Computed values

* Al2ScCd [I4/mmm]: LDA (remark: doubtful: it includes the strain energy of another functional's geometry) formation energy from the elements -0.35 eV atom⁻¹
* Hf3IrAu2Al3 [P31m, #157], neutral Hf_Au, 27-atom simulation cell: LDA electronic DOS in a window of about ±0.4 eV centered on the Fermi energy 0.579 states/eV per atom
* Pt4Cu [R-3m, #166]: GGA-PBEsol electronic DOS in a window of about ±0.2 eV centered on the Fermi energy 1.323 states/eV per atom, polycrystalline shear modulus in the Voigt-Reuss-Hill approximation 73.34 GPa, modulus of elasticity (Hill average) 201.5 GPa, single-crystal elastic constant C11 420.8 GPa, single-crystal elastic constant C12 208.5 GPa, single-crystal elastic constant C13 190.9 GPa
* Ga2Al5Sb7 [I-4m2, #119], neutral v_Sb (site 4 of 4), 28-atom simulation cell, with respect to the elemental phases: PET-MAD-S 1.6+D3(BJ) (machine-learned potential) energy of formation 3.54 eV
* Ta2Ti5WMo4 [I4/mmm, #139]: GGA-PBEsol calculated band gap Eg 0.00 eV
* Hf3ZrTi2N6 [P1, #1], neutral v_Hf (site 2 of 3), 36-atom simulation cell, with respect to the elemental phases: PET-OMAD-S (machine-learned potential) energy of formation 2.65 eV
* alpha-As2Te3 [C2/m], Ta substituting for As (6-fold site), 1 in 12: HSE06+D3(BJ) (remark: doubtful) calculated largest eigenvalue gap in the neighborhood of the Fermi level 0.410 eV, calculated occupied-unoccupied gap 0.410 eV [experiment: undoped As2Te3 (C2/m): band gap = 0.43 eV]
* (11-20) Rh2Co3 surface [R-3m, #166], film 10.3 angstroms in thickness: optPBE-vdW workfunction 4.68 eV
* (100) TaNb2Si2 surface [P4/mbm, #127], film 10.0 angstroms in thickness: HSE electronic DOS in a window of about ±0.2 eV centered on the Fermi energy 0.403 states/eV per atom
* SrCaPtLi [Cm, #8]: GGA-PBEsol calculated band gap Eg 0.00 eV
* In8SeS7 [R3m]: rev-vdW-DF2 InS–InSe mixing energy (R-3m endmembers as reference) 1.608 meV/atom
* (0001) MnPt2Sn4 surface [R-3m, #166], film 9.1 angstroms in thickness: LDA electronic DOS in a window of about ±0.2 eV centered on the Fermi energy 0.414 states/eV per atom, spin polarization near EF 30.06 %, maximum atom-resolved spin moment 3.775 Bohr magnetons
* ZrCoSi3 [Cmmm, #65]: MGGAC calculated band gap Eg 0.00 eV
* (010) Na2PtS2 surface [Immm, #71], film 6.6 angstroms in thickness: HSE calculated band gap Eg 2.48 eV
* ScV2 [I4/mmm], (110) surface, 9.0 Å film: HSE workfunction 3.99 eV
* (110) Heusler Ni2MnSn surface, film 6.3 angstroms in thickness: r²SCAN magnetic moment per atom 1.19 μB per atom